When In2S3 (R-3c) is measured, the volume is 21.83 Å³/atom (diffraction). At the PET-OMat-S+D3(BJ) (machine-learned potential) level, In2S3 in R-3m shows a V/N of 22.1 Å3/atom.
According to PBE+D3(BJ), trigonal SnNbS4 in #156 has a mean density of states in a window of roughly ±0.2 eV centred on E_F of 0.376 states/eV per atom.